formula, space group, case, observed, method, remark, result
tetragonal Ag2CuAsTe4, #82, -, -, r2SCAN, -, wavenumber of the lowest-lying optical phonon at the Brillouin zone centre (negative if imaginary) 24.57 cm^-1
GeSi3, Pmmn, +1.5% biaxial strain in the (001) plane, -, LDA, -, theoretical electronic band gap 0.20 eV
rhombohedral ordered AlP0.6Sb0.4, #160, -, -, HISS+SOC, -, V/N 23.5 Å³ per atom
AuAgCu, I4mm, -, -, r2SCAN, -, formation energy from the elements -0.01 eV/atom
trigonal ordered MgSe0.5Te0.5, #156, -, -, HSE06, -, theoretical smallest valence-to-conduction band gap at the same k-point 2.652 eV
Ni2InSn, P-6m2, -, -, BLYP, -, DOS within ~0.4 eV of E_F 0.512 states/eV per atom
rhombohedral Pb2BiNbO6, #146, with the lattice vectors of Sn2BiNbO6, -, r²SCAN+rVV10, -, wavenumber of the lowest-lying optical phonon at the Brillouin zone centre (negative if imaginary) 49.18 cm^-1
Ga6Se5S, Cm, -, -, r²SCAN+rVV10, doubtful: it includes the strain energy of another functional's geometry, formation energy from the elements -0.69 eV/atom
orthorhombic PdNiB2, #31, -, -, vdW-DF3-opt1, -, V/N 9.2 Å³ per atom
beta-NaS, -, +2% (0001) biaxial strain, "unstrained NaS (β, Li2O2 type, P63/mmc): density = 2.05 g/cm³; unstrained NaS (P63/mmc): a = 4.494, c = 10.228 Å (X-ray rotation and powder photographs)", PBEsol, -, lattice constant a 4.545 Å; length of lattice vector c 9.947 Å; density 2.055 g/cc; average nearest-neighbor distance 2.532 Å; smallest first-neighbour distance of sulfur 2.157 Å; maximum distance from S to its first-shell neighbors 2.157 Å
KHTe, P1, -, -, PBEsol, -, lattice constant a 5.590 Å; lattice constant b 5.611 Å; length of lattice vector c 6.099 Å; density 3.317 g/cc; average nearest-neighbor distance 2.192 Å; mean nearest-neighbour distance of Te 2.874 Å
KRhSe2, R3m, -, -, GW (G0W0@r²SCAN), -, theoretical electronic band gap 1.48 eV
tetragonal MgHfZrPd, #99, -, -, LDA, -, formation energy from the elements -0.42 eV/atom
wurtzite-stannite MgCu2SiSe4, -, +1.2% strain applied along the [010] axis, -, PBEsol, doubtful, "orientationally averaged electronic relative permittivity ε_r,∞ 8.413; long-wavelength index of refraction (isotropic average) 2.901"
SnSiO4, P1, -, -, MACE-MPA-0+D3(BJ) (machine-learned potential), -, energy relative to the composition-weighted average of SnO2 and SiO2 in their I-4 forms 5.533 meV/atom
cubic Cu3SbSe4, #215, -, "Cu3SbSe4 (I-42m): formation enthalpy = -178.6 kJ/mol (298 K, EMF)", PET-OMat-S (machine-learned potential), -, formation energy from the elements -0.19 eV/atom
monoclinic Ca5MgSSe5, #8, -, -, r2SCAN, -, formation energy from the elements -2.18 eV/atom
LaAgMo2O8, I-4, "+3% biaxial strain in the (001) plane, other dimensions held", -, PBEsol, -, ε_s 17.8
Ti4N, Pm-3m, on the lattice of Zr4N, -, LDA (VWN), -, magnetization M 0.00 μ_B/atom
orthorhombic Zr4CN3, #38, -, -, r2SCAN, -, electron-phonon coupling strength λ 1.321; electron mean free path (EMFP) at 300 K 1.546 nm
tetragonal AgHg2BSe4, #82, -, -, PET-OMat-S (machine-learned potential), without LO-TO splitting, highest phonon wavenumber at q = 0 (without LO–TO splitting) 510 cm^-1
LaGeN2F, Cmcm, -0.8% uniaxial strain along [100], -, GW (G0W0@r²SCAN), -, theoretical electronic band gap 2.87 eV
orthorhombic La2AlSi2, #71, -, -, HSE06, doubtful: it includes the strain energy of another functional's geometry, formation energy from the elements -0.72 eV/atom
orthorhombic La4Au2Zn3Ag3, #42, -, -, r2SCAN, -, formation energy from the elements -0.52 eV/atom
monoclinic Ti3Nb2AlRu6, #12, -, -, r2SCAN, -, average distance from Nb to its 8 nearest neighbors 2.674 Å; average distance from Al to its 8 nearest neighbors 2.672 Å
ScNbS4, C2/m, -, -, r2SCAN, doubtful, hole eff. mass (directional harmonic avg.) 1.078 m_e
monoclinic SrAs3, #12, -, -, PET-MAD-S 1.6 (machine-learned potential), -, formation energy from the elements -0.73 eV/atom
rhombohedral NiAuAg2, #160, -, -, r2SCAN, -, DOS within ~0.2 eV of E_F 0.608 states/eV per atom; mean carrier speed at the Fermi energy 4.943 10⁵ m/s; spin polarization P close to the Fermi level -55.69 %; maximum site-projected spin moment 0.878 Bohr magnetons
Mg2PbSiSb4, I-4, +1.6% biaxial strain in the (001) plane, -, optB88-vdW, -, V/N 34.3 Å³ per atom
tetragonal Mg3Cu2In, #123, with the lattice vectors of Mg3Au2In, -, PBEsol, -, DOS within ~0.2 eV of E_F 0.324 states/eV per atom
cubic ordered W0.5Mo0.5, #227, -, -, HSE06, doubtful: it includes the strain energy of another functional's geometry, formation energy from the elements 0.00 eV/atom
NaSc2NbO6, R3, -, -, HSE06, -, theoretical electronic band gap 5.39 eV